Task: estimate the r2SCAN result for ordered MgS0.25Se0.75 (#38).
Answer: mean atomic volume 25.2 Å³/atom

Task: estimate the r2SCAN result for Sb2S3 (R-3c).
Answer: mean atomic volume 28.1 Å³/atom
Experimentally, Sb2S3 (Pnma) has a volume of 24.41 Å³/atom (diffraction).

Q: What does r2SCAN give for Al3In3P2N3Sb (Pmm2) (-0.5% biaxial strain in the (100) plane)?
A: The mean atomic volume is 18.2 Å³/atom.

Task: estimate the PET-MAD-S 1.6 (machine-learned potential) result for Sn2Ge11Si (R3m).
Answer: mean atomic volume 24.4 Å³/atom

Task: estimate the PBEsol result for ordered NaIn0.5Ga0.5S2 (#38).
Answer: mean atomic volume 24.5 Å³/atom

Task: estimate the r2SCAN+D4 result for C2HCl5 (#62) (at 1 GPa).
Answer: mean atomic volume 19.7 Å³/atom

Task: estimate the r2SCAN+rVV10 result for SnSb2O6 (#15).
Answer: mean atomic volume 12.6 Å³/atom

Task: estimate the HSE06 result for Ca2PtO4 (Cmmm) (at 12 GPa).
Answer: mean atomic volume 13.2 Å³/atom

Q: What does SCAN give for ordered Cs0.5K0.5HI2 (#97)?
A: The mean atomic volume is 38.8 Å³/atom.

Q: What does MACE-MPA-0 (machine-learned potential) give for SrTe3 (#113)?
A: The mean atomic volume is 34.6 Å³/atom.

Task: estimate the HSE06+D3 result for WMo2Se4Te2 (#156) (+2.4% uniaxial strain along [11-20]).
Answer: mean atomic volume 22.6 Å³/atom

Q: What does PBEsol give for MgCdHg2Te4 (Pmm2)?
A: The mean atomic volume is 34.2 Å³/atom.

Q: What does PBEsol give for RuCo6 (C2/m) (+0.5% biaxial strain in the (100) plane)?
A: The mean atomic volume is 10.9 Å³/atom.

Q: What does PBEsol give for MgPb3Sn2Se6 (#156) (+2% uniaxial strain along [11-20])?
A: The mean atomic volume is 26.6 Å³/atom.

Task: estimate the r2SCAN result for Y3Rh2LiIn3 (#189).
Answer: mean atomic volume 21.3 Å³/atom

Q: What does PET-OMat-S (machine-learned potential) give for face-centered cubic gold (-2.4% uniaxial strain along [110])?
A: The mean atomic volume is 18.0 Å³/atom.
In experiments on unstrained Au (Fm-3m), the volume is 16.96 Å³/atom (diffraction).

Task: estimate the HSE06 result for AgCuZnSnSe4 (#1).
Answer: mean atomic volume 25.0 Å³/atom

Q: What does HSE06+D3 give for C5H5Cl3Ti (#11) (at 1.5 GPa)?
A: The mean atomic volume is 13.1 Å³/atom.
Experimentally, C5H5Cl3Ti (P21/m) at ambient pressure has a volume of 14.71 Å³/atom (296 K, diffraction).

Q: What does PET-MAD-S 1.6 (machine-learned potential) give for V4MnRu (P4/mmm)?
A: The mean atomic volume is 12.7 Å³/atom.

Q: What does HSE06 give for InAl5SbAs5 (#25)?
A: The mean atomic volume is 24.7 Å³/atom.

Task: estimate the PET-OMat-S (machine-learned potential) result for Zr2NbW8 (#12) (at 6 GPa).
Answer: mean atomic volume 16.7 Å³/atom

Q: What does r2SCAN give for BaSr2Sc2O6 (#139)?
A: The mean atomic volume is 15.8 Å³/atom.

Q: What does PBEsol give for PdNi2Au2In (#156)?
A: The mean atomic volume is 14.9 Å³/atom.

Q: What does PET-OMAD-S+D3(BJ) (machine-learned potential) give for InGa6P3As4 (#160)?
A: The mean atomic volume is 21.7 Å³/atom.